1. Ag₃Zn₃Ga₂ (space group P6̄m2, No. 187): rev-vdW-DF2 (remark: doubtful: it includes the strain energy of another functional's geometry) formation energy 0.00 eV/atom
2. MnZnOS (space group P3m1, No. 156): LDA+U largest spin moment on one atom 4.525 μB
3. ordered Hg₀.₅Zn₀.₅S (space group R3m, No. 160), -1.6% biaxial strain in the (11-20) plane: DFT (PBE) energy relative to the unstrained cell 3.854 meV/atom, mean in-plane stress, positive in tension -1.649 GPa
4. ZrGeO₄ (space group I4̄m2, No. 119), +1.5% biaxial strain in the (110) plane: HSEsol theoretical smallest direct gap 5.070 eV
5. Mn2AsBr (space group P3m1): DFT (LDA) net magnetic moment 0.00 μB/atom
6. HfZrSi2O8 (space group Pmm2): PBE+D3(BJ) mean electron effective mass 0.40 m_e
7. Mn₃Ag₂Cu₅ (space group P4/mmm, No. 123), +0.8% biaxial strain in the (001) plane: DFT (PBEsol) lattice constant a 2.837 Å, lattice constant c 16.35 Å, density 8.814 g/cm³, mean distance to the nearest neighbour 2.569 Å, shortest distance from Mn to its first shell of neighbours 2.525 Å, longest distance from Mn to its first shell of neighbours 3.105 Å
8. CoNiGeSi (space group P2₁/m, No. 11), -3% biaxial strain in the (001) plane: SevenNet-0 (machine-learned potential) volume 12.5 Å³/atom
9. Al6AsSb5 (space group Cm): SCAN theoretical band gap 1.24 eV
10. Zn₃In₂GeO₈ (space group Cm, No. 8): DFT (PBE) theoretical smallest direct gap 1.042 eV
11. β-BiI (space group C2/m, No. 12), +4.5% biaxial strain in the (001) plane: PET-MAD-S 1.6+D3(BJ) (machine-learned potential) energy relative to the unstrained cell 13.95 meV/atom, mean in-plane stress, positive in tension 1.086 GPa
12. ScYAl₂N₄ (space group Pm, No. 6): MACE-MPA-0 (machine-learned potential) (remark: without LO-TO splitting) highest zone-center phonon frequency 669 cm-1
13. L12 TiZn₃, +2% uniaxial strain along [110], other dimensions held: SevenNet-l3i5 (machine-learned potential) energy relative to the unstrained cell 2.774 meV/atom, uniaxial stress, positive in tension 2.852 GPa
14. NbO2 (space group C2/m), +2.4% biaxial strain in the (100) plane: DFT (r2SCAN) density of states within about 0.4 eV of the Fermi level 0.255 states/eV per atom, energy relative to the unstrained cell 10.83 meV/atom, mean in-plane stress, positive in tension 5.397 GPa
15. ordered KCd₀.₅Hg₀.₅Cl₃ (space group P4/mmm, No. 123): hybrid DFT (HSE06) theoretical smallest direct gap 2.968 eV
16. ordered Si₀.₅Ge₀.₅ (space group P3m1, No. 156), at 3 GPa: GFN1-xTB (tight binding) (remark: without LO-TO splitting) highest zone-center phonon frequency 460 cm-1; vs expt.: Si0.5Ge0.5 (diamond-type random alloy, Fd-3m): highest zone-centre phonon = 490 cm⁻¹ (film, 300 K, Raman scattering)